When SrO (cubic, Fm-3m) at ambient pressure is measured, the density is 5.1 g/cm³ (298 K). Within HSE06, SrO (Pm-3m) (at 15 GPa) is found to have an a of 2.991 Å, a ρ of 6.433 g/cc, a mean nearest-neighbour (NN) spacing of 2.590 Å, a minimum distance from Sr to its nearest neighbors of 2.590 Å, a maximum distance from Sr to its first-shell neighbors of 2.590 Å and a dilatation ΔV/V of -10.90 %. Experimentally, unstrained MgTa2O6 (trirutile, P42/mnm) has a = 4.713, c = 9.187 Å. Within HSE06, MgTa2O6 (P42/mnm) (-4.5% biaxial strain in the (001) plane) is found to have an a of 4.510 Å, a unit-cell edge length c of 9.487 Å, a ρ of 8.298 g/cc, a mean nearest-neighbour (NN) spacing of 1.939 Å, a minimum distance from O to its nearest neighbors of 1.927 Å and a maximum distance from O to its first-shell neighbors of 2.089 Å. Within HSE06, BaAgCuSe2 (#67) is found to have an a of 6.038 Å, a unit-cell parameter b of 14.19 Å, a unit-cell edge length c of 5.760 Å, a ρ of 6.281 g/cc and a mean nearest-neighbour (NN) spacing of 2.604 Å. Within r²SCAN, In5P2Bi2Sb (#5) (biaxially strained by +1.5% in the (001) plane) is found to have an a of 14.37 Å, a unit-cell parameter b of 6.473 Å, a unit-cell edge length c of 10.08 Å, a ρ of 5.976 g/cc, a mean nearest-neighbour (NN) spacing of 2.679 Å and a minimum distance from Sb to its nearest neighbors of 2.842 Å. SrMn2N3 (#63) (biaxially strained by -0.75% in the (010) plane) was studied in r²SCAN, where its a equals 7.402 Å, its unit-cell parameter b equals 9.555 Å, its unit-cell edge length c equals 4.644 Å, its ρ equals 4.844 g/cc, its mean nearest-neighbour (NN) spacing equals 1.975 Å and its minimum distance from Mn to its nearest neighbors equals 1.757 Å. Within PBEsol, Co2Pt2Ni3 (#12) (+0.8% [010] uniaxial strain) is found to have an a of 8.079 Å, a unit-cell parameter b of 3.622 Å, a unit-cell edge length c of 5.756 Å, a ρ of 13.64 g/cc, a mean nearest-neighbour (NN) spacing of 2.526 Å and a minimum distance from Ni to its nearest neighbors of 2.530 Å. MoRh3Al2 (P4/mmm) (+1.5% uniaxial strain along [001]) was studied in r²SCAN, where its a equals 2.854 Å, its unit-cell edge length c equals 10.09 Å, its ρ equals 9.266 g/cc, its mean nearest-neighbour (NN) spacing equals 2.595 Å, its minimum distance from Mo to its nearest neighbors equals 2.763 Å and its maximum distance from Mo to its first-shell neighbors equals 2.854 Å. Within r²SCAN, Zr2MoAg (#123) is found to have an a of 3.400 Å, a unit-cell edge length c of 6.732 Å, a ρ of 8.241 g/cc and a mean nearest-neighbour (NN) spacing of 2.898 Å. Within HSE06, MgCd2Te3 (#9) (-0.5% [010] uniaxial strain) is found to have an a of 8.010 Å, a unit-cell parameter b of 13.78 Å, a unit-cell edge length c of 8.016 Å, a ρ of 5.040 g/cc, a mean nearest-neighbour (NN) spacing of 2.808 Å and a minimum distance from Cd to its nearest neighbors of 2.839 Å. Measurements on Mg2V2O7 (P-1) find a = 4.928, b = 5.416, c = 10.67 Å (powder X-ray diffraction, on the paper's own axes). Measurements on unstrained Mg2V2O7 (triclinic, P-1) find a density of 3.1 g/cm³. Within HSE06, β-Mg2V2O7 (+1% [010] uniaxial strain) is found to have an a of 4.907 Å, a unit-cell parameter b of 5.481 Å, a unit-cell edge length c of 10.64 Å, a ρ of 3.246 g/cc, a mean nearest-neighbour (NN) spacing of 1.745 Å and a minimum distance from V to its nearest neighbors of 1.616 Å. Within r²SCAN, ZrRuFeSn (#216) is found to have an a of 6.333 Å, a ρ of 9.591 g/cc and a mean nearest-neighbour (NN) spacing of 2.742 Å. WMn2B4 (#71) was studied in PBEsol, where its a equals 2.999 Å, its unit-cell parameter b equals 3.064 Å, its unit-cell edge length c equals 12.76 Å, its ρ equals 9.547 g/cc, its mean nearest-neighbour (NN) spacing equals 1.958 Å and its minimum distance from W to its nearest neighbors equals 2.333 Å.